Calculated properties

1. Ba2Cu2Cd2S5 (C2/m), (100) surface, 13.2 Å film: optB88-vdW ionization potential (IP) 3.9 eV
2. NbTa3C2N2 (P-6m2, no. 187): HSE calculated energy gap 0.0 eV
3. In4AgNi (P4/mmm, no. 123), neutral In vacancy, 24-atom cell: vdW-DF3-opt2 density of states within about 0.4 eV of the Fermi energy 0.437 states/eV per atom
4. Zn2CdSe3 (Cc, no. 9), P substitutional on Se (site 3 of 3), 1 in 18: r²SCAN substitution energy E_sub 2.3 eV
5. Hf5Ga (Cmmm), (010) surface, 19.6 Å film: r²SCAN density of states within about 0.2 eV of the Fermi energy 1.244 states/eV per atom
6. HfRh6Si4 (P-6m2), Ir substituting for Rh (5-fold site), 1 in 18: r²SCAN lattice parameter along the a axis 6.941 Å, lattice constant c 3.702 Å, average bond length at the dopant site (5 nearest neighbors) 2.453 Å, ΔV_atom/V_atom 0.147 %
7. Ga3RuZr2 (10-10) (P6_3/mmc, no. 194), 9.0 Å film: HSE calculated energy gap 0.0 eV
8. Pd4Pt4Fe (1 0 0) (I4/mmm, no. 139), 8.2 Å film: MACE-MPA-0 (machine-learned potential) surface energy γ 1.9 J m⁻²
9. melilite-type MnSr2Ge2O7, neutral Ge-on-Sr antisite defect, 48-atom cell: HSE mean outward displacement of first-shell atoms from the defect site 0.094 Å, maximum host-atom displacement Δr_max 0.343 Å
10. tetragonal strontium titanate (I4/mcm, no. 140), Co substitutional on Ti, 1 in 8: r2SCAN+rVV10 net spin magnetisation per cell 5 μB, largest atomic spin magnetic moment 3.268 μB
11. Heusler AlCo2Ti: MVS density of states within about 0.4 eV of the Fermi energy 0.436 states/eV per atom, spin polarization near the Fermi level 55.64 %, largest atomic spin magnetic moment 0.763 μB; vs measured: ordered moment = 0.35 μB (for Co)
12. silicon monoselenide (SiSe) (Cmc2_1, no. 36), two-dimensional structure, 1 layer: vdW-DF-cx electron affinity 4.0 eV
13. Gd2Nb2PO7 (P1), far pair: GGA-PBEsol lattice parameter along the a axis 6.908 Å, b 7.055 Å, lattice constant c 7.290 Å, minimum P–P separation 2.744 Å
14. Bi2ZnF12, neutral F vacancy (site 1 of 6) in a sheet, 30-atom cell: r²SCAN (remark: doubtful) net spin magnetisation per cell 1 μB
15. Al3In4P5Sb2 (Cm, no. 8): HSE lattice parameter along the a axis 18.14 Å, b 4.169 Å, lattice constant c 10.23 Å, cell angle beta (conventional cell) 111.8 °
16. Ga4Zn3Mg2 (Fmmm, no. 69), Cd substitutional on Ga, 1 in 16: BEEF-vdW (remark: doubtful: it includes the strain energy of another functional's geometry) substitution energy E_sub 0.1 eV
17. Hf6Si2P (P-62m), (10-10) surface, 18.6 Å film: GGA-PBEsol surface energy γ 2.4 J m⁻²
18. CaLaGaSi (Amm2), Ge substituting for Si, 1 in 7: r2SCAN+rVV10 density of states within about 0.4 eV of the Fermi energy 0.455 states/eV per atom
19. tetragonal zinc phosphide: MGGAC calculated widest gap in the density of states around E_F 1.236 eV, calculated HOMO-LUMO energy gap ΔE_HL 1.236 eV; vs measured: band gap = 1.5 eV (300 K, direct)
20. RuV2 (P-3m1, no. 164): HSE calculated energy gap 0.0 eV
21. Pb4Se3Te (P2_1/m, no. 11): r²SCAN heat of formation -0.6 eV/atom
22. chalcopyrite silver aluminum selenide (I-42d, no. 122), Pb substitutional on Ag, 1 in 10: SOGGA calculated widest gap in the density of states around E_F 1.235 eV, calculated HOMO-LUMO energy gap ΔE_HL 0.000 eV; vs measured: undoped AgAlSe2 (I-42d): band gap = 2.55 eV
23. ZnCo3 (11-20) (P-6m2, no. 187), 3.8 Å film: r2SCAN+rVV10 density of states within about 0.2 eV of the Fermi energy 0.617 states/eV per atom, spin polarization near the Fermi level -51.29 %, largest atomic spin magnetic moment 2.150 μB
24. LaMg3 (0001) (P6_3/mmc, no. 194), 10.5 Å film: sX-LDA (remark: doubtful) density of states within about 0.2 eV of the Fermi energy 0.816 states/eV per atom
25. Si6Ge5Sn (P-4m2): HSE calculated widest gap in the density of states around E_F 0.646 eV, calculated HOMO-LUMO energy gap ΔE_HL 0.646 eV
26. ScYLa2O6 (R3, no. 146), Ti substitutional on La (site 2 of 2), 1 in 6: r²SCAN net spin magnetisation per cell 1 μB, largest atomic spin magnetic moment 0.789 μB
27. VTaNa2Se4 (11-20) (P-6m2, no. 187), 5.2 Å film: r²SCAN calculated energy gap 0.0 eV
28. CaCuZnAl (R3m), neutral Zn vacancy, 32-atom cell, from the pure elements: HSE (remark: doubtful: it includes the strain energy of another functional's geometry) defect formation enthalpy ΔH_f 0.8 eV
29. MnN (I4/m), (110) surface, 15.8 Å film: HSE12 (remark: doubtful) calculated minimum direct band gap 0.466 eV
30. SnAlLa14 (P4/mmm, no. 123), neutral La vacancy (site 2 of 5), 32-atom cell: r²SCAN mean outward displacement of first-shell atoms from the defect site -0.038 Å, maximum host-atom displacement Δr_max 0.306 Å
31. RhCu2Se4 (P2/m, no. 10), neutral Se vacancy (next to 2 Cu and 2 Rh), 28-atom cell, from the pure elements: r2SCAN+D3(BJ) (remark: doubtful: it includes the strain energy of another functional's geometry) defect formation enthalpy ΔH_f 2.1 eV
32. Zn2Hg2CdS5 (R3m, no. 160): HSE heat of formation -0.6 eV/atom